CuNb2Sb3 (space group P-4m2, no. 115), -1.5% [001] uniaxial strain; DFT (r2SCAN); average transverse strain 0.436 %
HSbS2 (space group C2/m); BLYP+D3; calculated Eg 1.17 eV
ZnTiO3 (space group Cmc21, no. 36), -1.5% [010] uniaxial strain; DD-RSH-CAM; calculated Eg 5.36 eV; vs experiment: unstrained ZnTiO3 (R-3): band gap = 3.1 eV
TaZr3CN3 (space group Pmm2, no. 25); DFT (r2SCAN) (remark: doubtful: the k-mesh, or the interpolation on it, may be too coarse); density of states within about 0.2 eV of the Fermi energy 0.319 states/eV per atom
Ca2Ta2O7 (space group Fd-3m), at 7.5 GPa; DFT (PBEsol); volume per atom 12.3 Å³ per atom; vs experiment: Ca2Ta2O7 (Fd-3m) at ambient pressure: volume = 12.67 Å³/atom (diffraction)
RuPt (space group Pm-3m, no. 221); DFT (PBEsol); density of states within about 0.2 eV of the Fermi energy 1.429 states/eV per atom; avg. Fermi velocity vF 3.974 10⁵ m/s
InGa5Sb6 (space group R3, no. 146); PET-OMAD-S (machine-learned potential) (remark: without LO-TO splitting); highest phonon wavenumber at q = 0 (without LO–TO splitting) 213 cm^-1
TaAgAl (space group Imma, no. 74); MACE-MPA-0 (machine-learned potential); bulk modulus 150 GPa
La2Sc3P4As (space group Imm2, no. 44); DFT (r2SCAN) (remark: without LO-TO splitting); highest phonon wavenumber at q = 0 (without LO–TO splitting) 325 cm^-1
Sc3InO4Cl2Br2 (space group Fmm2); r2SCAN+D3(BJ) (remark: doubtful); mh* (harmonic average over directions) 1.767 mₑ
CaMgS2 (space group R-3m, no. 166); DFT (r2SCAN); bulk modulus 70 GPa
PbSi3CGe3 (space group R3m); MACE-MPA-0 (machine-learned potential); bulk modulus 70 GPa
Cu2GeSe2Te (space group Imm2, no. 44); hybrid DFT (HSE06) (remark: doubtful); calculated Eg^dir 0.573 eV
GeCSi6 (space group Pm, no. 6); DFT (r2SCAN); mean Ge–neighbor distance (4 nearest neighbors) 2.295 Å; mean C–neighbor distance (4 nearest neighbors) 2.047 Å
Pb5Ge2S5Se2 (space group R3m); AM05; volume per atom 24.6 Å³ per atom
Ti2ZnN MAX phase; DFT-LDA; volume per atom 12.4 Å³ per atom
Bi2O2S (space group P-3m1, no. 164), (0001) plane strained biaxially by -1%; DFT (PBEsol); lowest optical phonon frequency at Γ (imaginary shown as negative) 71.17 cm^-1
BNbO4 (space group I41/amd, no. 141); DFT (PBEsol) (remark: without LO-TO splitting); highest phonon wavenumber at q = 0 (without LO–TO splitting) 976 cm^-1
cubic Laves phase LaIr2; DFT (r2SCAN); density of states within about 0.2 eV of the Fermi energy 0.501 states/eV per atom
Rh2IrAl3 (space group P4/mmm, no. 123); DFT (PBEsol); volume per atom 13.2 Å³ per atom
Cs2SnCl4I2 (space group I4/mmm, no. 139); DFT (PBEsol); mh* (harmonic average over directions) 1.049 mₑ; Hill shear modulus 5.31 GPa; Hill Young's modulus EH 13.75 GPa; second-order elastic constant C11 20.53 GPa; second-order elastic constant C12 7.29 GPa; second-order elastic constant C13 9.02 GPa
ScAgS2 (space group P-421m); HSE12s; mh* (harmonic average over directions) 0.563 mₑ; Hill shear modulus 35.15 GPa; Hill Young's modulus EH 91.07 GPa; second-order elastic constant C11 115.2 GPa; second-order elastic constant C12 46.18 GPa; second-order elastic constant C13 56.67 GPa
SO2Cl2 (space group Fdd2), at 6 GPa; r2SCAN+D3(BJ); calculated Eg^dir 4.450 eV
Hg3ZnS3Se (space group Pm, no. 6); Stillinger-Weber (force field); bulk modulus 68 GPa